1. Ga2AlAs3 [C222, no. 21]: DFT (r2SCAN) calculated smallest direct gap 1.389 eV
2. Li2BeSiTe4 [P1]: sX-LDA calculated smallest direct gap 0.959 eV
3. Sc2Se2S [R3m, no. 160]: hybrid DFT (HSE06) calculated smallest direct gap 2.957 eV, hole mass (harmonic mean over directions) 0.806 m_e
4. Mg2LaTaO6 [R-3, no. 148], +3% [11-20] uniaxial strain, lateral dimensions fixed: hybrid DFT (HSE06) calculated smallest direct gap 5.711 eV, energy relative to the unstrained cell 9.443 meV/atom, uniaxial stress, positive in tension 8.050 GPa
5. C26H26S2 [P-1, no. 2], external pressure of 4 GPa: SCC-DFTB+LJ (tight binding) calculated smallest direct gap 2.674 eV
6. inverse perovskite lithium strontium hydride: DFT-PBEsol (remark: doubtful) calculated smallest direct gap 2.683 eV
7. KFeSe2 [C2/c, no. 15], -1.5% equibiaxial strain in (001): hybrid DFT (HSE06) calculated smallest direct gap 2.203 eV, largest spin moment on one atom 3.617 μB; vs measured: unstrained KFeSe2 (C2/c): ordered moment = 3 μB (for Fe, give or take 0.2)
8. ZrSi4C5 [R3m, no. 160], in the TiSi4C5 lattice: DFT-PBEsol calculated smallest direct gap 0.664 eV
9. SnGe2SeTe2 [Cm, no. 8]: HSE06@PBE calculated smallest direct gap 0.702 eV
10. SrCuSeF [P4/nmm]: PBEsol+U calculated smallest direct gap 1.730 eV; vs measured: SrCuSeF (P4/nmm): band gap = 2.8 eV (film, UV-vis-NIR optical transmission)
11. cadmium diarsenide [I4122, no. 98], -0.8% equibiaxial strain in (100): hybrid DFT (HSE06) calculated smallest direct gap 1.552 eV, energy relative to the unstrained cell 0.749 meV/atom, mean in-plane stress, positive in tension -0.491 GPa
12. silicon(IV) sulfide [P6322, no. 182]: hybrid DFT (HSE06) calculated smallest direct gap 2.787 eV, hole mass (harmonic mean over directions) 0.816 m_e
13. KInF3 [R3, no. 146]: evGW0@r2SCAN calculated smallest direct gap 6.816 eV
14. HfSi3O8 [P2/m, no. 10]: HSE06@PBE calculated smallest direct gap 3.742 eV
15. guanajuatite (bismuth triselenide), +0.75% equibiaxial strain in (001): GW (G0W0 from r2SCAN) calculated smallest direct gap 1.433 eV; vs measured: unstrained Bi2Se3 (rhombohedral tetradymite, R-3m): band gap = 0.22 eV (10 K, luminescence)
16. tellurium disulfide [P212121, no. 19]: r2SCAN+D3(BJ) calculated smallest direct gap 1.196 eV